First-principles data

formula & space group & case & measured & functional & theoretical band gap [eV] \\
\hline
HfSn$_{2}$Se$_{6}$ & #164 & on the lattice of HfPt2Se6 & - & GGA-PBE & 0.00 \\
RuCu3 & P-6m2 & - & - & GGA-PBEsol & 0.00 \\
InAlPAs & #6 & - & - & GGA-PBEsol & 1.01 \\
Pb4S2SeTe & Pm & +2.25% biaxial strain in the (100) plane & - & PBE0@PBE & 0.97 \\
ordered GaP$_{0.5}$As$_{0.5}$ & #8 & +3% uniaxial strain along [100] & unstrained GaP0.5As0.5 (alloy, F-43m): band gap = 2.05 eV & HSE06@PBE & 1.65 \\
Pb3ZrTi2O9 & P4mm & - & - & DFT-LDA & 1.76 \\
orthorhombic lead(II) chromate & - & - & PbCrO4 (P21/c): band gap = 2.3 eV & PBEsol+U & 2.22 \\
NaLaHfSnO$_{6}$ & #82 & - & - & GGA-PBEsol & 4.02 \\
Sn2ZrPtS4Se4 & - & sheet & - & LAK & 1.05 \\
CsCl-type ruthenium monosilicide & - & +3.6% shear strain between [001] and [110] & unstrained RuSi (P213): band gap = 0.31 eV (activated resistivity) & GGA-PBEsol & 0.00 \\
MoSeTe & #187 & - & - & HSE06@PBE & 1.07 \\
AgPO$_{2}$ & #99 & at 1.5 GPa & - & r2SCAN meta-GGA & 0.15 \\